DFT results

1. ordered MoS0.25Se1.75 (space group P3m1), +1% equibiaxial strain in (0001): HSE06@PBE calculated direct gap Eg,dir 1.231 eV
2. ordered HfS0.5Se1.5 (space group Cm): rev-vdW-DF2 formation energy per atom -1.44 eV/atom
3. 2H-SiC (space group P63mc), -1.5% biaxial strain in the (10-10) plane: GW (G0W0 from PBEsol) calculated Eg 3.09 eV; vs measured: unstrained SiC (2H, P63mc): band gap 3.3 eV (298 K, indirect, approximate)
4. CsAuSe (space group Cmcm), +1.5% biaxial strain in the (001) plane: GGA-PBEsol (remark: without LO-TO splitting) top zone-centre optical mode 234 1/cm
5. Al1 Mo2 Re2 Zn1 (space group Cm), +1.2% equibiaxial strain in (100): GGA-PBEsol calculated Eg 0.00 eV
6. epsilon-HFeO2 (space group Pmn21): HSE03 calculated Eg 2.38 eV
7. Ba2 O6 Ta1 Zr1 (space group P4/mmm): GGA-PBE average volume per atom 14.6 Å3/atom
8. SbB3N4 (space group P-6m2): vdW-DF density of states within about 0.2 eV of the Fermi energy 0.286 states/eV per atom
9. K2Na2OI2 (space group I4/mmm), +1.8% shear strain between [100] and [001]: GGA-PBEsol calculated direct gap Eg,dir 1.430 eV
10. Cd1 Mg2 O4 Zn1 (space group P3m1), P3m1 configuration, 30% heteroatomic pairs: MACE-MPA-0+D3(BJ) (machine-learned potential) E_rel (reference: P3m1 ordering, 40% unlike pairs) 0.837 meV/atom
11. InGaN2 (space group R3m), -1.2% biaxial strain in the (0001) plane: r²SCAN calculated Eg 0.41 eV; vs measured: In0.5Ga0.5N (alloy, wurtzite, P63mc): band gap 1.75 eV (film, 295 K, optical absorption)
12. rock-salt SnTe (space group Fm-3m): r²SCAN B0 45 GPa; vs measured: bulk modulus 37.8 GPa (isotropic average of measured elastic constants)
13. Mo1 S1 Se3 W1 (space group P3m1): vdW-DF-cx calculated direct gap Eg,dir 1.322 eV
14. Mo2 Pd1 Ru1 (space group P4/mmm): GGA-PBEsol crystal density 11.06 g/cm3, average nearest-neighbor distance ⟨dNN⟩ 2.589 Å, cell length a 3.299 Å, length of lattice vector c 5.509 Å, mean Mo-site bond distance (CN = 14) 2.886 Å
15. B2 IrAl: AM05 B0 251 GPa
16. Nd2SbO2 (space group I4/mmm), +2% biaxial strain in the (110) plane: GGA-PBE (remark: doubtful: the cell may not be fully relaxed) cell length a 3.984 Å, crystal density 6.622 g/cm3, average nearest-neighbor distance ⟨dNN⟩ 2.574 Å, shortest Nd nearest-neighbour distance 2.314 Å, longest Nd–neighbour distance in the first coordination sphere 2.314 Å, strain perpendicular to the (110) plane -1.131 %; vs measured: unstrained Nd2SbO2 (I4/mmm): a = 3.965 Å (single crystal, 293 K, single-crystal X-ray diffraction)
17. S (space group P3121): CHGNet 0.3.0+D3(BJ) (machine-learned potential) average volume per atom 24.7 Å3/atom; vs measured: S (Fddd): volume 25.76 Å³/atom (298 K, diffraction)
18. Al1 C2 Mg1 Ni6 (space group P4/mmm): PET-MAD-S 1.6 (machine-learned potential) average volume per atom 10.7 Å3/atom
19. ZnWO4 (space group P2/c), +0.75% uniaxial strain along [100]: GGA-PBEsol (remark: without LO-TO splitting) top zone-centre optical mode 876 1/cm; vs measured: unstrained ZnWO4 (wolframite, P2/c): highest zone-centre phonon 906.9 cm⁻¹ (highest Raman-active mode (Ag); infrared modes not listed, Raman spectroscopy)
20. Ba1 O6 Pb1 Ru2 (space group Imm2): GGA-PBE average volume per atom 13.0 Å3/atom
21. Nb1 O4 Sc1 (space group P2_1), constrained to the AlNbO4 lattice: PBEsol+U effective mass of electrons 1.68 m0
22. Ag1 Al1 Co1 Cu1 (space group I-4m2): GGA-PBEsol net spin moment 0.00 μB/atom
23. Ag1 In5 Te3 (space group P-62m), constrained to the Na5AgTe3 lattice: r²SCAN average nearest-neighbor distance ⟨dNN⟩ 3.041 Å, mean first-shell distance at the In site 3.412 Å
24. Hf1 O8 Si1 Sn2 (space group Pmmm): rSCAN (remark: doubtful: it includes the strain energy of another functional's geometry) formation energy per atom -2.53 eV/atom
25. Ir1 Ni3 Si4 (space group Pm): GGA-PBE average volume per atom 12.9 Å3/atom
26. ordered Zr0.5Ti0.5S2 (space group P-3m1), +2% equibiaxial strain in (0001): PBE+D3(BJ) (remark: without LO-TO splitting) top zone-centre optical mode 352 1/cm
27. hexagonal Na3Sb (space group P6_3/mmc): r²SCAN average volume per atom 29.1 Å3/atom; vs measured: volume 29.48 Å³/atom (diffraction)
28. ordered In0.5Al1.5O3 (space group R-3), R3 configuration, 12% heteroatomic pairs: GGA-PBEsol effective mass of electrons 0.38 m0
29. Ba2 Mn1 O6 Ti1 (space group Fm-3m): SevenNet-l3i5 (machine-learned potential) (remark: not the ground state; without LO-TO splitting) top zone-centre optical mode 612 1/cm
30. Mo4 S3 Se3 Te2 (space group Pm): DFT-LDA (remark: doubtful: it includes the strain energy of another functional's geometry) formation energy per atom -0.72 eV/atom
31. monoclinic HfO2 (space group P21/c), at 7.5 GPa: HSE06@PBE calculated Eg 6.17 eV; vs measured: HfO2 (monoclinic, P21/c) at ambient pressure: band gap 5.7 eV
32. As1 F6 Rb1 (space group R-3): HSE06@PBE calculated Eg 8.18 eV